HSE06@PBE predicts that GePbSSe [Pmn21, orthorhombic] has a calculated bandgap of 0.85 eV. GW (G₀W₀@PBE) predicts that bismuth antimonate (BiSbO4) [Cmmm, orthorhombic] (+2.4% [001] uniaxial strain, lateral dimensions fixed) has a calculated bandgap of 1.47 eV. HSE06+D3(BJ)-ATM gives ordered InP0.75Sb0.25 [P3m1, trigonal] (constrained to the In4As3Sb lattice) a calculated bandgap of 0.00 eV. AM05 predicts that yttrium sesquichloride (Y2Cl3) [C2/m, monoclinic] ((001)-plane biaxial strain: +2.4%) has a calculated bandgap of 0.73 eV. Measurements on Y2Cl3 (C2/m) find an optical gap of 1.14 eV (at room temperature, from optical reflectance, on a pressed powder). DFT-PBE gives ordered Sn0.75Si0.25O2 [Cmmm, orthorhombic] (under uniaxial strain of +3% in the [001] direction) a calculated bandgap of 0.75 eV. DFT-HSE06 predicts that ordered Ge0.7Si0.3 [R3m, rhombohedral] has a calculated bandgap of 1.04 eV. optB86b-vdW predicts that GePbSe2 [P4mm, tetragonal] (remark: doubtful: the gap is so narrow that the bands may be crossed or inverted) has a calculated bandgap of 0.04 eV. PBE+D3(BJ) gives NbSe3Te5W3 [Pm, monoclinic] a calculated bandgap of 0.00 eV. SCAN gives WZ indium arsenide a calculated bandgap of 0.00 eV. In the lab, InAs (wurtzite, P63mc) shows a band gap of 0.48 eV (nanostructure, 10 K, polarized photocurrent spectroscopy). HSE06@PBE predicts that rock-salt cesium fluoride ((001)-plane biaxial strain: +1.5%) has a calculated bandgap of 7.36 eV. Measurements on unstrained CsF (Fm-3m) find a band gap of 9.8 eV (single crystal, direct). DFT (LDA) gives Ag6InSn [Pmm2] (+1.5% biaxial strain in the (100) plane) a calculated bandgap of 0.00 eV. DFT-PBEsol gives wurtzite magnesium oxide (under uniaxial strain of -2.4% in the [1-100] direction) a calculated bandgap of 3.47 eV. In experiments on unstrained MgO (Fm-3m), the band gap is 7.7 eV (direct, optical). r²SCANh gives carbon dioxide (CO2) [I-42d, tetragonal] a calculated bandgap of 9.60 eV. DFT-r2SCAN predicts that AuGaTe2 [R-3m, rhombohedral] (under 4 GPa pressure) has a calculated bandgap of 0.00 eV. AM05+U predicts that DyNi2Si2 [I4/mmm, tetragonal] has a calculated bandgap of 0.00 eV. HSE06@PBE predicts that 3C-SiC [F-43m] has a calculated bandgap of 2.26 eV. As measured, SiC (F-43m) has a band gap of 2.2 eV (β (cubic, diamond-type)).